DFT results

Q: What does PBEsol give for tetragonal Ag₂ZnSiS₄ (space group I4̄, No. 82) (-3% (001) biaxial strain)?
A: The mean atomic volume is 19.8 A^3/atom.

Task: estimate the PBEsol result for monoclinic CuGe₂ (space group C2/m, No. 12).
Answer: mean atomic volume 16.1 A^3/atom

Task: estimate the PBEsol result for AgAuCu4 (space group C2/m) (-1.5% uniaxial strain along [010]).
Answer: mean atomic volume 13.4 A^3/atom

Q: What does r2SCAN give for CuAl2O4 (space group Fd-3m) (at 3 GPa)?
A: The mean atomic volume is 9.3 A^3/atom.
When CuAl2O4 (Fd-3m) at ambient pressure is measured, the volume is 9.40 Å³/atom (diffraction).